Compound; Symmetry; System; Method; Remark; Calculated bandgap energy [eV]; measured
Hf4CN3; Pmmm; -; WC; -; 0.00; -
Cs2TlPb3I9; P-3m1; -; HSE06; -; 2.00; -
CuGaCl4; P2/m; -; HSE06; -; 2.30; -
KLaTi2O6; Amm2; -; HSE06; -; 3.37; -
SnSi5C6; P3m1; at 3 GPa; HSE06@PBE; -; 1.54; -
BiAlO3; R3m; -; HSE06@PBE; -; 3.95; -
Na3CuO3; P42/mnm; -0.75% biaxial strain in the (110) plane; B3LYP; -; 3.07; -
YAlO3; Cm; -; SCAN; -; 4.15; -
TaVN2; P-6; +1.5% uniaxial strain along [1-100]; PBE; -; 0.00; -
BaPbTiSnO6; P42/mmc; -; PBEsol; -; 2.70; -
GeSi3O8; C2/m; -; PBEsol; -; 3.86; -
In2GaAlP4; P3m1; -; HSE06; -; 1.47; Al0.25Ga0.25In0.5P (alloy, F-43m): band gap = 2.25 eV (disordered alloy, at direct-indirect crossover composition)
villiaumite (NaF); -; -; LDA; -; 6.01; band gap = 11.5 eV
PdNi3Ge4; Pm; +3% uniaxial strain along [010], other dimensions held; optB88-vdW; -; 0.00; -
HfTiO4; P-4m2; -; B3LYP; -; 4.15; HfTiO4 (orthorhombic, Pbcn): optical gap = 3.42 eV (film, annealed, indirect allowed transition, XPS Hf:Ti 0.38:0.62, optical absorption)
ε-FeSi; -; -; LDA (VWN); doubtful: the gap is so narrow that the bands may be crossed or inverted; 0.12; band gap = 0.05 eV (B20 (ε))
SnGeSi4; Imm2; -; WC; -; 0.24; -
C15 ScIr2; -; +1.6% biaxial strain in the (110) plane; PBE; -; 0.00; unstrained ScIr2 (Fd-3m): band gap = 0 eV (a metal, no gap)
Th2MnN3; C2/m; -; LDA; -; 0.00; -
Ag4BaN2; I41/amd; -; PBE; -; 0.00; -
SiC; Cm; -; HSE06@PBE; -; 1.58; SiC (phase not stated): band gap = 2.86 eV (298 K, one of two polymorphs)
zinc blende AlN; -; +1.5% uniaxial strain along [111]; GW (G₀W₀@PBE); -; 4.64; unstrained AlN (zincblende, F-43m): band gap = 5.4 eV (298 K)
ilmenite-type NaBiO3; -; +3.6% shear strain between [11-20] and [1-100]; HSE06@PBE; -; 2.57; unstrained NaBiO3 (R-3): band gap = 2.53 eV
HfZr3W2N6; P-3m1; -; HSEsol; -; 0.00; -
MgScGaO4; R3m; +0.5% uniaxial strain along [0001]; PBEsol; -; 3.21; -
LaLuO3; P-3m1; at 3 GPa; AM05; -; 3.05; LaLuO3 (Pnma): optical gap = 5.6 eV (at an unstated temperature, on a single crystal)
GeSi5N8; I-4; +1.6% biaxial strain in the (001) plane; HSE06@PBE; -; 4.94; -
anatase TiO2; I41/amd; +2.4% uniaxial strain along [001]; GW (G₀W₀@PBE); -; 3.72; unstrained TiO2 (anatase, I41/amd): band gap = 3.2 eV (bulk)
cubic SrTiO3; Pm-3m; +1% biaxial strain in the (001) plane; GW (G₀W₀@LDA); -; 3.39; unstrained SrTiO3 (cubic perovskite, Pm-3m): band gap = 3.3 eV (indirect, approximate)
Ti4C3N; Pm-3m; on the lattice of Hf4C3N; PBE; -; 0.00; -
InGaPAs; R3m; -1% biaxial strain in the (0001) plane; HSE06@PBE; -; 0.84; -
Cd2ZnS2Se; P3m1; -; PBE+D3(BJ); -; 0.67; -